rhombohedral PSTi₂ [R3m]; r²SCAN; width of the hyperbolic frequency range 0.00 eV; average interband dielectric loss factor ε″ over the 800–2500 nm band 32
tetragonal Ge₂NTi₂Y₂ [I4/mmm]; r²SCAN; real dielectric function ε1(633 nm) 5.9; imaginary part of the dielectric function at 633 nm 17
orthorhombic CoPt [Pmma]; r²SCAN; calculated SOC-corrected band gap 0.00 eV [lab value: CoPt (phase not stated): band gap 0 eV (metallic, no gap)]
rhombohedral Ba₃CeCrS₆ [R3̄c]; r2SCAN+rVV10 shifted to the HSE06 gap; index of refraction at 589 nm for light polarized perpendicular to the c-axis 2.27; index of refraction for c-polarized light (589 nm) 2.46
hexagonal Br₄H₂NdTm [P6̄m2]; r2SCAN+rVV10 (remark: 4f levels left out); energy above the convex hull 16 meV per atom; density ρ 5.84 g/cm³
rhombohedral Ca₃MnO₈Sr₄ [R3̄m]; r2SCAN+U; atomic volume 15.0 A^3/atom
hexagonal Ce₃FeInS₇ [P6₃]; r²SCAN; atomic volume 23.1 A^3/atom [lab value: volume 22.76 Å³/atom (173 K, diffraction)]
ZnCoIrO6 [P-31c]; HSE; calculated Eg (direct) 0.45 eV